Computed values

Crystal, Space group, Case, experiment, Method, Remark, Result
B5N4Sb, I-4, -, -, TASK, -, hole effective mass (harmonic mean over directions) 0.790 m_0
TaFeRh2, P4/mmm, on the lattice of TaRuRh2, -, MACE-MPA-0 (machine-learned potential), without LO-TO splitting, ω_max(Γ) 189 cm-1
TaYN2O, Ima2, -, "TaYN2O (alloy, Pnma): band gap = 2.1 eV (diffuse reflectance)", HSE, -, calculated smallest direct gap 2.333 eV
intermetallic YCu2Al, R-3m, -, -, SCAN, -, atomic volume 17.3 Å³/atom
ordered AlSe0.5S0.5, Cm, -, -, r2SCAN+D3(BJ), -, electron effective mass 0.48 m_0
intermetallic NbRhCu4, F-43m, P = 6 GPa, -, GGA-PBEsol, -, lowest q = 0 optical phonon frequency ν_opt (minus sign if imaginary) 103.3 cm-1
intermetallic V2Ni, Fmmm, +1% biaxial strain parallel to (010), -, GGA-PBEsol, -, mean density of states in a window of roughly ±0.2 eV centred on E_F 1.001 states/eV per atom; mean carrier speed at the Fermi energy 3.363 10⁵ m/s; strain-induced change in total energy 2.299 meV per atom; average of the two in-plane principal stresses (tension taken as positive) 2.857 GPa
PbRhF6 (lead rhodium fluoride), R-3, -, -, vdW-DF-cx, -, mean density of states in a window of roughly ±0.2 eV centred on E_F 0.854 states/eV per atom; spin polarization near the Fermi level -72.15 %; highest spin magnetic moment among all atomic sites 0.548 μB
Heusler AlCu2Ti, -, -1.5% uniaxial strain parallel to [110], -, GGA-PBEsol, without LO-TO splitting, ω_max(Γ) 307 cm-1
GaCd2PN4, Pmn2_1, -, -, PET-OMat-S (machine-learned potential), -, atomic volume 12.7 Å³/atom
K4OBrI, I4mm, -, -, SevenNet-l3i5 (machine-learned potential), -, elastic stiffness constant C44 1.34 GPa; Poisson's ratio ν_H in the Hill approximation 0.356; longitudinal acoustic velocity (polycrystalline average) 2.731 km/s; transverse sound velocity v_t of the polycrystalline aggregate 1.290 km/s; Debye temperature (elastic) 132.9 K
La2PdZnAs2O2, P-4m2, +0.8% biaxial strain in the (110) plane, -, r²SCAN, -, lattice parameter a 4.111 angstrom; cell length c 8.982 angstrom; D_calc 6.910 g/cm³; mean nearest-neighbour (NN) spacing 2.465 angstrom; minimum first-shell coordination distance d_min of As 2.543 angstrom; longest As–neighbour distance in the first coordination sphere 2.543 angstrom